Simulation summary

Pb6S5Se (P-3m1), +2.4% biaxial strain in the (0001) plane
functional: PBE
cell parameter a: 4.372 angstrom
lattice parameter c: 20.42 angstrom
mass density: 7.283 g/cc
average nearest-neighbour interatomic distance: 3.037 angstrom
minimum first-shell distance around S: 3.029 angstrom
maximum first-shell S–neighbour separation r$_{max}$: 3.033 angstrom

HfSe$_8$SnW$_2$ (C2/m, #12)
functional: PET-MAD-S 1.6 (machine-learned potential)
average volume per atom: 25 Å³/atom

boron phosphide (P6$_3$/mmc, #194)
functional: PBE0
calculated E$_{gap}$: 1.0 eV
lab value: BP (F-43m): band gap 2.1 eV

AsCdPRu (R3m, #160)
functional: PET-OMAD-S (machine-learned potential)
minimum optical phonon frequency ω$_{min}$ at the Γ point (imaginary modes negative): 37.88 1/cm

Ga$_6$S$_2$Se$_3$Te (P321, #150), under biaxial strain of -2.4% in the (0001) plane
functional: PBE+D3(BJ)
remark: doubtful
strain energy per atom: 10.91 meV per atom

Cl$_6$CsGe$_2$Rb (P4/mmm, #123)
functional: PBEsol
ΔE$_f$: -1.4 eV atom⁻¹

B1 gallium arsenide
functional: GFN1-xTB (tight binding)
polycrystalline P-wave velocity: 3.957 km/s
transverse wave speed c$_T$ in a polycrystalline solid: 1.842 km/s
Debye characteristic temperature from elastic data: 228.9 K
lab value: GaAs (F-43m): longitudinal speed of sound 5.2 km/s (293 K), transverse speed of sound 3.35 km/s (single crystal, 300 K, piezoelectrically active shear mode); GaAs (cubic, F-43m): Debye temperature 344 K

O$_4$RuW (Cmmm, #65), under biaxial strain of -1.2% in the (001) plane
functional: PET-MAD-S 1.6 (machine-learned potential)
strain energy per atom: 3.281 meV per atom
mean in-plane stress σ$_∥$ (positive = tensile): -3.755 GPa

ordered In0.5Ga0.25Al0.25P (#8), -3% (001) biaxial strain, out-of-plane dimension fixed
functional: PBEsol
calculated smallest valence-to-conduction band gap at the same k-point: 1.323 eV

magnesium germanium nitride (R3m, #160)
functional: PBE
remark: doubtful: the gap is so narrow that the bands may be crossed or inverted
calculated smallest valence-to-conduction band gap at the same k-point: 0.121 eV
lab value: MgGeN2 (Pna21): band gap 4.28 eV (film, optical transmittance)

NbS$_8$W$_3$ (P$\bar{6}$m2, #187), uniaxially strained by -1% along [0001]
functional: PBEsol
electronic density of states near the Fermi level (within about 0.4 eV): 0.186 states/eV per atom

hafnium carbide (Fm$\bar{3}$m, #225), in the unit cell of NbC
functional: PBE
average nearest-neighbour interatomic distance: 2.239 angstrom
mean bond length between the Hf site and its 6 nearest neighbours: 2.239 angstrom

LiBSiSe4 (I-4)
functional: r2SCAN
remark: doubtful
CBM effective mass: 0.50 mₑ

AlN$_4$Sc$_3$ (P4/mmm, #123)
functional: HSE06
calculated E$_{gap}$: 1.1 eV

C$_2$TaTi (P4/mmm, #123)
functional: revPBE
single-crystal elastic constant C13: 115.0 GPa
single-crystal elastic constant C33: 627.9 GPa
single-crystal elastic constant C44: 194.6 GPa
polycrystalline Poisson's ratio ν (Hill average): 0.199
polycrystalline P-wave velocity: 7.701 km/s
transverse wave speed c$_T$ in a polycrystalline solid: 4.721 km/s

AuC$_2$N$_2$Na (R$\bar{3}$, #148), under biaxial strain of +0.5% in the (0001) plane
functional: r2SCAN
average volume per atom: 17 Å³/atom